First-principles data

crystal  symmetry  case  lab value  method  V/N [Å³ per atom]
wurtzite AlN  P63mc  -1% biaxial strain in the (0001) plane  unstrained AlN (P63mc): volume = 10.43 Å³/atom (diffraction)  PET-OMat-S (machine-learned potential)  10.5
fcc lanthanum(III) hydride  -  -  -  DFT (PBEsol)  10.4
orthorhombic iron diselenide  -  -  volume = 16.58 Å³/atom (diffraction)  DFT (PBEsol)  15.9
CuAu-ordered GaAlAs2  P-4m2  +0.8% uniaxial strain along [001]  -  AM05  23.0
W3Ag  Pm-3m, #221  -  -  DFT (PBE)  16.2
theta-TaN  P-6m2  -  volume = 10.78 Å³/atom (diffraction)  DFT-LDA  10.4
RuRhAgTi  F-43m, #216  -  -  MACE-MPA-0 (machine-learned potential)  15.3
RuOs3Al4  Im-3m, #229  -  -  DFT (PBEsol)  13.4
ZrNbN  P3m1, #156  -  -  DFT (PBEsol)  14.6
rock-salt yttrium monoselenide  -  -  volume = 23.76 Å³/atom (diffraction)  DFT (PBE)  24.0
BeZnTe2  P-4m2, #115  -  -  PET-OMAD-S (machine-learned potential)  25.0
PdCuSnSb  P3m1, #156  -  -  DFT (PBEsol)  19.2
RuIrAgCu  P3m1, #156  -  -  revPBE  14.8
AlInP2  P-4m2  -  -  PET-OMAD-S (machine-learned potential)  22.8
rock-salt barium monosulfide  -  -1% biaxial strain in the (001) plane  unstrained BaS (Fm-3m): volume = 32.58 Å³/atom (diffraction)  DFT (PBE)  33.5
Cu2PdH2  I4/mmm  -  -  DFT (PBE)  9.1
antifluorite Rb2S  Fm-3m  -  volume = 37.31 Å³/atom (diffraction)  r2SCAN meta-GGA  39.1
NaN3  R-3m  started as R-3m  -  WC  14.6
CdZnS2  P-4m2, #115  -  -  PET-MAD-S 1.6 (machine-learned potential)  22.3
Ag  Fm-3m  at 10 GPa  Ag (Fm-3m) at ambient pressure: volume = 17.05 Å³/atom (293 K, diffraction)  DFT (PBEsol)  15.5
wurtzite gallium mononitride  -  +0.8% biaxial strain in the (11-20) plane  unstrained GaN (P63mc): volume = 11.52 Å³/atom (diffraction)  GFN1-xTB (tight binding)  13.1
LiZnN  F-43m  -  volume = 9.67 Å³/atom (diffraction)  DFT (PBEsol)  9.5
RuSe2 (ruthenium diselenide)  Pa-3, #205  at 4.5 GPa  RuSe2 (Pa-3) at ambient pressure: volume = 17.41 Å³/atom (diffraction)  PET-OMAD-S (machine-learned potential)  16.7
α-elemental boron  R-3m, #166  -  volume = 7.32 Å³/atom (diffraction)  PET-OMat-S (machine-learned potential)  7.2